* Ca2BiHfO6 (R3, No. 146): DFT (r2SCAN) mean atomic volume 14.0 Å³/atom
* C12H13IN2O4 (P21): r2SCAN+rVV10 mean atomic volume 10.2 Å³/atom
* ErRhGa (Pnma): DFT (r2SCAN) mean atomic volume 18.3 Å³/atom
* cupric sulfate (CuSO4) (Pban, No. 50): r2SCAN+U+rVV10 mean atomic volume 11.4 Å³/atom [measured: CuSO4 (Pnma): volume 11.27 Å³/atom (100 K, diffraction)]
* ScRu2In (Fm-3m, No. 225): DFT (r2SCAN) mean atomic volume 16.4 Å³/atom
* Bi2MgMnS4Cl2 (C2/m, No. 12): DFT (r2SCAN) mean atomic volume 22.9 Å³/atom
* Y6AsO12 (R-3): DFT (r2SCAN) mean atomic volume 13.1 Å³/atom
* FeIr (I41/amd, No. 141): DFT (r2SCAN) mean atomic volume 13.2 Å³/atom
* AgMn2Se4 (P2/m, No. 10): DFT (r2SCAN) mean atomic volume 21.8 Å³/atom
* Sr3Mg3Al8 (Immm): DFT (r2SCAN) mean atomic volume 23.5 Å³/atom
* KZnInBr4 (P21/m): r2SCAN+rVV10 mean atomic volume 31.7 Å³/atom
* MnFeZn4 (P4/mmm, No. 123): DFT (r2SCAN) mean atomic volume 13.6 Å³/atom
* TiCoZn (Cmcm, No. 63): DFT (r2SCAN) mean atomic volume 13.3 Å³/atom
* C20H12Cl4N2 (P21/c, No. 14): r2SCAN+rVV10 mean atomic volume 11.7 Å³/atom
* CoPdAs (P4/nmm): DFT (r2SCAN) mean atomic volume 13.7 Å³/atom
* Sc6CrTe2 (P-62m, No. 189): DFT (r2SCAN) mean atomic volume 22.7 Å³/atom
* Li2PuZr2S6 (C2/m, No. 12): DFT (r2SCAN) mean atomic volume 20.9 Å³/atom
* PuICl (P3m1, No. 156): r2SCAN+rVV10 mean atomic volume 32.8 Å³/atom
* CrTi3Te6 (R-3, No. 148): DFT (r2SCAN) mean atomic volume 26.2 Å³/atom
* Bi(AsF6)F2 (P21/m, No. 11): r2SCAN+rVV10 mean atomic volume 13.6 Å³/atom
* SrPt2InGe (P21/m, No. 11): DFT (r2SCAN) mean atomic volume 21.4 Å³/atom
* MgCr2SnSe6 (R3, No. 146): DFT (r2SCAN) mean atomic volume 22.2 Å³/atom
* YMn4Fe8 (I4/mmm, No. 139): DFT (r2SCAN) mean atomic volume 13.6 Å³/atom
* UNb2O6 (C2/m, No. 12): r2SCAN+U mean atomic volume 13.2 Å³/atom
* Ca2LaAg2Sn2 (R-3m, No. 166): DFT (r2SCAN) mean atomic volume 27.4 Å³/atom
* Tb2Au5F21 (P-1, No. 2): DFT (r2SCAN) mean atomic volume 15.0 Å³/atom [measured: volume 15.35 Å³/atom (diffraction)]
* C12H13ClN2OS (P-1, No. 2): r2SCAN+rVV10 mean atomic volume 9.9 Å³/atom
* Sc4RuIr (P4/mmm, No. 123): DFT (r2SCAN) mean atomic volume 20.3 Å³/atom
* La2CoZn16 (R3m): DFT (r2SCAN) mean atomic volume 16.1 Å³/atom
* Ba2EuReO6 (I4/m, No. 87): DFT (r2SCAN) mean atomic volume 15.3 Å³/atom
* Gd3NbO7 (Pnma, No. 62): DFT (r2SCAN) mean atomic volume 13.7 Å³/atom
* Ba3AuGa (C2/m, No. 12): DFT (r2SCAN) mean atomic volume 42.7 Å³/atom